compound	symmetry	case	observed	functional	remark	result
Li8ZnCdN4	P2/m	-	-	HSE06	-	photon energy at which the absorption coefficient reaches 10 μm⁻¹ 3.041 eV; 589 nm reflectivity 20.30 %; optical constant n at 589 nm 2.640; k (589 nm) 0.001; optical constant n at 193 nm 1.717; k (193 nm) 1.723
OsSr<sub>2</sub>O<sub>6</sub>	P-3	neutral V<sub>Sr</sub> center, 27-atom host supercell	-	r2SCAN	-	average outward relaxation of the first-neighbor shell around the defect 0.041 Å; greatest distance moved by any host atom 0.669 Å
La<sub>4</sub>MgCaS<sub>6</sub>	P2/m	-	-	PBEsol	-	DOS near E<sub>F</sub> (about ±0.4 eV) 0.367 states/eV per atom
bronze-phase TiO<sub>2</sub>	-	-	TiO2 (P42/mnm): volume 10.41 Å³/atom (diffraction)	HSE06	-	V/N 11.8 Å³ per atom
FeSi-type RuSi	P2<sub>1</sub>3	-	band gap 0.31 eV (activated resistivity)	LMBJ	-	calculated largest spacing between adjacent energy levels near the Fermi level 0.243 eV; calculated highest occupied to lowest unoccupied eigenvalue gap 0.243 eV
GaBa<sub>6</sub>Sb<sub>2</sub>	P31m	neutral B<sub>i</sub> center, 27-atom host supercell	-	r2SCAN	-	DOS near E<sub>F</sub> (about ±0.4 eV) 0.691 states/eV per atom
NiAs-type MgSe (11-20)	-	slab thickness = 11.5 Å	bulk MgSe (zinc blende, F-43m): band gap 4.05 eV (300 K)	HISS+SOC	-	calculated minimum vertical band gap 3.527 eV
AuTa<sub>4</sub>SiC<sub>2</sub> (11-20)	P-6m2	slab thickness = 6.3 Å	-	HSE06	doubtful: it includes the strain energy of another functional's geometry	surface energy γ 2.69 J m-2
GaCo<sub>4</sub>Mn<sub>3</sub> (1 0 0)	I4/mmm	slab thickness = 4.0 Å	-	r2SCAN	-	magnetic moment per atom 2.38 μB/atom
PtRh<sub>2</sub>Ru (1 0 0)	I-4m2	slab thickness = 9.5 Å	-	r2SCAN	-	vacuum work function 5.20 eV
NbW<sub>2</sub>TiO<sub>8</sub> (0 1 0)	Cmmm	slab thickness = 10.3 Å	-	HSE06	-	vacuum work function 4.93 eV
Y<sub>6</sub>CSe<sub>3</sub>S<sub>2</sub> (1 0 0)	C2/m	slab thickness = 9.5 Å	-	PET-MAD-S 1.6 (machine-learned potential)	-	surface energy γ 1.27 J m-2
FrSrF3	Pm-3m	neutral Sr vacancy, 35-atom cell	-	HSE06	-	calculated largest spacing between adjacent energy levels near the Fermi level 7.244 eV; calculated highest occupied to lowest unoccupied eigenvalue gap 0.082 eV; net spin magnetic moment per cell 2 Bohr magnetons; max. atomic spin moment m<sub>s</sub> 0.291 Bohr magnetons
Ni<sub>4</sub>Ti<sub>3</sub>Ge<sub>2</sub>Si<sub>2</sub>	C2/m	Zn<sub>Ni</sub> center, 1-in-12 replacement	-	HSE06	-	ΔE<sub>sub</sub> 1.66 eV
Sc<sub>4</sub>Sr<sub>3</sub>O<sub>9</sub>	R3	Sn<sub>Sc</sub> center (site 2 of 4), 1-in-8 replacement	-	EV93	doubtful: the moment doesn't fit the electron count, so bands are partly filled on this k-mesh	net spin magnetic moment per cell 0.875 Bohr magnetons; max. atomic spin moment m<sub>s</sub> 0.321 Bohr magnetons
CoCrV<sub>4</sub> (1 1 0)	P4/mmm	slab thickness = 4.1 Å	-	r2SCAN+rVV10	-	DOS near E<sub>F</sub> (about ±0.2 eV) 1.645 states/eV per atom